First-principles data

Crystal & Space group & Case & measured & Method & Remark & Calculated band gap [eV] \\
\hline
LaZr2Pb & Cmcm & - & - & HSE06 & - & 0.0 \\
Cu$_{2}$CdGeTe$_{4}$ & #121 & +4.5% shear strain between [110] and [001] & - & r²SCAN & doubtful: the gap is so narrow that the bands may be crossed or inverted & 0.0 \\
Y$_{2}$ZrIr$_{3}$ & #123 & -1% biaxial strain in the (001) plane & - & r²SCAN & - & 0.0 \\
Y$_{3}$ScO$_{6}$ & #148 & +4.5% uniaxial strain along [0001] & - & TPSSh & - & 5.4 \\
ordered ZrS$_{0.2}$Se$_{1.8}$ & #156 & at 1.5 GPa & - & HISS & - & 1.1 \\
Ga$_{2}$In$_{2}$B$_{2}$AsSb$_{5}$ & #25 & at 3 GPa & - & SCAN & - & 0.0 \\
W$_{5}$VN$_{6}$ & #156 & - & - & rev-vdW-DF2 & - & 0.0 \\
Co2Cu2GaSb & P-6m2 & - & - & r²SCAN & - & 0.0 \\
C2H6Hg & P21/c & at 2 GPa & - & LDA & - & 4.0 \\
Ti$_{4}$Ru$_{2}$NiAl$_{9}$ & #99 & +1% uniaxial strain along [001] & - & HISS & - & 0.0 \\
Cu$_{2}$NbVO$_{6}$ & #146 & - & - & WC & - & 0.8 \\
C$_{34}$H$_{44}$ & #2 & - & - & SCC-DFTB+LJ (tight binding) & - & 1.9 \\
RbKZnSe & F-43m & on the lattice of RbKZnTe & - & MS-B86bl & - & 1.9 \\
lithium tantalate & #62 & at 12 GPa & LiTaO3 (R3c) at ambient pressure: band gap 4.7 eV & TASK & - & 4.2 \\
cubic lead scandium niobate & #225 & - & Pb2ScNbO6 (alloy, Pm-3m): band gap 3.2 eV (optical absorption edge) & HSE06 & - & 3.7 \\
kesterite-type CZTS & - & -2.4% uniaxial strain along [110] & - & r²SCAN & - & 0.5 \\
WMoS$_{3}$Te & - & 2D sheet, +3.2% biaxial strain in its plane & - & WC & - & 0.7 \\
tetragonal BiOBr & P4/nmm & -3% biaxial strain in the (001) plane & unstrained BiOBr (matlockite (PbFCl type), P4/nmm): band gap 2.8 eV (approximate) & GW (G0W0 from PBE) & - & 3.5 \\
Mn$_{2}$Co$_{3}$GaS$_{8}$ & #166 & - & - & HISS & not the ground state; doubtful & 1.6 \\
La2CoPtC & P4/mmm & on the lattice of La2CoAuC & - & r2SCAN+rVV10 & - & 0.0 \\
rock-salt rubidium fluoride & #225 & +2% uniaxial strain along [110] & unstrained RbF (rock salt, Fm-3m): band gap 10.3 eV (mostly low-temperature values) & HSEsol & - & 7.5 \\
Sn4GeTe5 & I4 & +2% biaxial strain in the (001) plane & - & HSE06 & - & 0.8 \\
MgZnGa$_{2}$Al$_{2}$O$_{8}$ & #44 & - & - & mTASK & - & 5.6 \\
C$_{6}$H$_{2}$B$_{2}$Cl$_{2}$Se$_{4}$ & #2 & - & - & mBEEF & - & 3.4 \\